Computed values

Task: estimate the DFT (PBEsol) result for the (11-20) surface of MgHgZnS3 (P3m1) (4.0 Å film).
Answer: IP 6.35 eV

Task: estimate the PET-OMat-S (machine-learned potential) result for Sn4PbSe5 (No. 139).
Answer: V/N 28.3 Å^3/atom

Task: estimate the AM05 result for lead on the aluminum site (Pb_Al) in layered alpha-AlLiO2 (under -0.75% of biaxial strain in the (0001) plane ({111} on the underlying cubic axes), 1 in 7).
Answer: total magnetization of the cell 1 Bohr magnetons and highest spin moment of any atom 0.154 Bohr magnetons

Task: estimate the vdW-DF-C09 result for a neutral zirconium vacancy (V_Zr) in ordered Hf0.5Zr0.5O2 (No. 115) (48-atom cell, from the pure elements) (remark: doubtful: it includes the strain energy of another functional's geometry).
Answer: energy of formation 16.85 eV

Task: estimate the DFT (PBE) result for MnBa2O3 (No. 15) (remark: not the ground state).
Answer: formation energy per atom -2.19 eV/atom

Q: What does DFT (PBEsol) give for a neutral tantalum vacancy (V_Ta) in Al5TaTi2 (No. 123) (32-atom cell)?
A: The average DOS within approximately ±0.4 eV of the Fermi level is 0.596 states/eV per atom.

Q: What does DFT (PBEsol) give for ordered Cd0.5Hg0.5Te0.5Se0.5 (No. 160)?
A: The cell length a is 4.471 Å, the unit-cell edge length c is 21.87 Å, the calculated density is 6.838 g/cm3, the mean nearest-neighbor separation is 2.686 Å and the mean nearest-neighbour (NN) distance of tellurium for a coordination number of 4 is 2.791 Å.

Q: What does DFT (PBEsol) give for PbCdSSe (11-20) (No. 160) (6.1 Å film)?
A: The γ_surf is 0.38 J m⁻².

Q: What does DFT (r2SCAN) give for ordered Ta0.5Nb0.5Ru (110) (No. 123) (4.3 Å film)?
A: The average DOS within approximately ±0.2 eV of the Fermi level is 0.905 states/eV per atom.

Task: estimate the DFT (PBE) result for rosiaite-type PbSb2O6.
Answer: V/N 15.7 Å^3/atom
Experiment gives it a volume of 14.54 Å³/atom (diffraction).

Q: What does DFT (PBE) give for Ge2COS (Cc)?
A: The calculated VBM–CBM gap is 1.48 eV.

Task: estimate the HSE06@PBE result for rock salt SrSe (110) (No. 225) (6.6 Å film).
Answer: CBM depth below vacuum 2.34 eV
Experiment gives SrSe (Fm-3m) an electron affinity of 1.77 eV (temperature dependence of conductivity and thermionic emission).